{"formula": "NiTiO3", "sg": "R3", "xc": "SevenNet-0 (machine-learned potential)", "volume [Å³ per atom]": 10.5, "expt.": "NiTiO3 (R-3): volume 10.11 Å³/atom (diffraction)"}
{"formula": "tetragonal ZrSiS4", "sg": "#141", "case": "at 2 GPa", "xc": "MS-B86bl", "volume [Å³ per atom]": 21.1}
{"formula": "Mg4Co2NiZn", "sg": "R-3m", "xc": "HSE03", "volume [Å³ per atom]": 15.9}
{"formula": "rhombohedral ordered Mg0.5Zn0.5La2Ag", "sg": "#166", "case": "+1% uniaxial strain along [0001]", "xc": "PET-OMat-S (machine-learned potential)", "volume [Å³ per atom]": 28.7}
{"formula": "cubic Li6W", "sg": "#225", "xc": "OFR2", "remark": "doubtful: a missing or small moment may come from starting with too little spin, or none", "volume [Å³ per atom]": 18.3}
{"formula": "monoclinic Zr5HfC3N3", "sg": "#8", "case": "-3.6% biaxial strain in the (001) plane", "xc": "PBEsol", "volume [Å³ per atom]": 11.6}
{"formula": "Sn2Ge2Si3", "sg": "R3m", "case": "-0.8% biaxial strain in the (0001) plane", "xc": "PBEsol", "volume [Å³ per atom]": 24.3}
{"formula": "tetragonal CdRhSr2N", "sg": "#123", "xc": "PBEsol", "volume [Å³ per atom]": 22.1}
{"formula": "trigonal RuK2H6", "sg": "#164", "xc": "PBEsol", "volume [Å³ per atom]": 11.6}
{"formula": "monoclinic ordered W0.75Mo0.25SeTe", "sg": "#8", "xc": "r²SCAN+D3(BJ)", "volume [Å³ per atom]": 23.3}
{"formula": "SrHg2Ga2", "sg": "P4/nmm", "xc": "PBEsol", "volume [Å³ per atom]": 23.2}
{"formula": "rhombohedral NdKO2", "sg": "#166", "case": "+1.5% biaxial strain in the (10-10) plane", "xc": "MACE-MPA-0 (machine-learned potential)", "volume [Å³ per atom]": 18.8}
{"formula": "C30H18", "sg": "P21/c", "case": "at 2 GPa", "xc": "rVV10", "volume [Å³ per atom]": 8.3, "expt.": "C30H18 (P21/c) at ambient pressure: volume 9.30 Å³/atom (100 K, diffraction)"}
{"formula": "C4H12Si", "sg": "Pnma", "case": "at 6 GPa", "xc": "r²SCAN+D3(BJ)", "volume [Å³ per atom]": 6.8}
{"formula": "cubic W", "sg": "#229", "xc": "WC", "volume [Å³ per atom]": 15.8, "expt.": "volume 15.85 Å³/atom (298 K, diffraction)"}
{"formula": "orthorhombic AlBa2P2", "sg": "#36", "xc": "PET-OMat-S (machine-learned potential)", "volume [Å³ per atom]": 30.9}
{"formula": "Sn3S2Se", "sg": "C2/c", "xc": "GAM", "remark": "doubtful: this method may have relaxed the cell to another structure than the given one", "volume [Å³ per atom]": 29.4}
{"formula": "tetragonal ordered CuSn0.5Si0.5P2", "sg": "#82", "xc": "PBEsol", "volume [Å³ per atom]": 19.1}
{"formula": "L21 AlCu2Ti", "xc": "LDA", "volume [Å³ per atom]": 12.8, "expt.": "volume 13.66 Å³/atom (diffraction)"}
{"formula": "cubic AlLiNiSc", "sg": "#216", "xc": "HSE06", "volume [Å³ per atom]": 14.6}
{"formula": "cubic CdNi4Hf", "sg": "#216", "xc": "LDA", "volume [Å³ per atom]": 12.6}
{"formula": "monoclinic CrW3O12", "sg": "#8", "xc": "PBEsol", "volume [Å³ per atom]": 13.6}
{"formula": "monoclinic Y4CNS2", "sg": "#10", "case": "+0.8% biaxial strain in the (001) plane", "xc": "PBEsol", "volume [Å³ per atom]": 17.9}
{"formula": "monoclinic PtSi2O4", "sg": "#14", "case": "-3% uniaxial strain along [100]", "xc": "rev-vdW-DF2", "volume [Å³ per atom]": 10.6}
{"formula": "monoclinic SnF4", "sg": "#15", "case": "at 1 GPa", "xc": "r²SCAN+D3(BJ)", "volume [Å³ per atom]": 11.2, "expt.": "SnF4 (I4/mmm) at ambient pressure: volume 13.01 Å³/atom (diffraction)"}
{"formula": "InAl4PSb4", "sg": "R3m", "xc": "MACE-MPA-0 (machine-learned potential)", "volume [Å³ per atom]": 28.9}
{"formula": "trigonal ZrS2O6", "sg": "#164", "xc": "r²SCAN+D3(BJ)", "volume [Å³ per atom]": 14.6}
{"formula": "PdIn6", "sg": "P4/mmm", "xc": "LDA+SOC", "volume [Å³ per atom]": 23.1}
{"formula": "cubic AlNi2Ti", "sg": "#225", "xc": "HSE06", "volume [Å³ per atom]": 12.5}
{"formula": "monoclinic PtGe6S2Se5", "sg": "#12", "case": "at 2 GPa", "xc": "r2SCAN", "remark": "doubtful: it relaxed to a cell whose proportions differ from the given one's by over 8%", "volume [Å³ per atom]": 21.8}
{"formula": "SnSe2", "sg": "Pbca", "xc": "PBEsol", "volume [Å³ per atom]": 28.3, "expt.": "SnSe2 (P-3m1): volume 25.74 Å³/atom (diffraction)"}
{"formula": "triclinic CuAs2O6", "sg": "#2", "case": "-0.8% uniaxial strain along [010]", "xc": "r²SCAN+D3(BJ)", "volume [Å³ per atom]": 13.4}